Task: estimate the DFT-LDA result for KAgC2 in P4/mmm (-2.25% biaxial strain in the (110) plane).
Answer: lowest q = 0 optical phonon frequency ν$_{opt}$ (minus sign if imaginary) 63.05 cm-1

Q: What does HSEsol give for AgPtW in P4/nmm (+1.2% isotropic strain within the (001) plane)?
A: The DOS near E$_{F}$ (about ±0.2 eV) is 0.333 states/eV per atom, the energy difference ΔE with respect to the unstrained lattice is 4.839 meV per atom and the average in-plane normal stress (+ tensile, − compressive) is 4.323 GPa.

Q: What does PET-OMat-S+D3(BJ) (machine-learned potential) give for BeMgSn2P4 in I-42m (remark: without LO-TO splitting)?
A: The ω$_{max}$(Γ) is 573 cm-1.

Task: estimate the r²SCAN result for AlBAsSb in Pmm2 (+4.5% uniaxial strain along [001]).
Answer: longest B–X distance (X = first-shell neighbor) 2.326 Å and average lateral strain -1.151 %

Q: What does r²SCAN give for cubic perovskite cesium magnesium chloride (under an applied pressure of 2 GPa)?
A: The average volume per atom is 24.9 Å3/atom.

Task: estimate the PET-OMat-S (machine-learned potential) result for LuCsS$_{2}$ in P6$_{3}$/mmc.
Answer: average volume per atom 28.1 Å3/atom

Q: What does HISS give for SnTiS$_{2}$Se$_{2}$ in Pm (remark: doubtful)?
A: The calculated E$_{g}$^dir is 1.169 eV.

Q: What does HSE give for HfSiC$_{2}$ in Pmc2$_{1}$ (-1.2% isotropic strain within the (001) plane)?
A: The calculated E$_{g}$^dir is 1.078 eV, the energy difference ΔE with respect to the unstrained lattice is 4.060 meV per atom and the average in-plane normal stress (+ tensile, − compressive) is -4.139 GPa.

Task: estimate the HSE result for TiP-type zirconium monoarsenide (under an applied pressure of 2.5 GPa).
Answer: calculated bandgap 0.00 eV
When ZrAs (P63/mmc) at ambient pressure is measured, the band gap is 0 eV (metallic, no gap).

Q: What does PET-OMat-S (machine-learned potential) give for HfZr2VN4 in P2/m?
A: The formation energy per atom is -1.58 eV atom⁻¹.

Q: What does GGA-PBEsol give for CuFeBa$_{4}$O$_{6}$ in C2/m (remark: doubtful)?
A: The m$_{h}$* (harmonic average over directions) is 1.545 mₑ.

Task: estimate the HSEsol result for Sc$_{2}$GeSe in C2/m.
Answer: DOS near E$_{F}$ (about ±0.4 eV) 0.154 states/eV per atom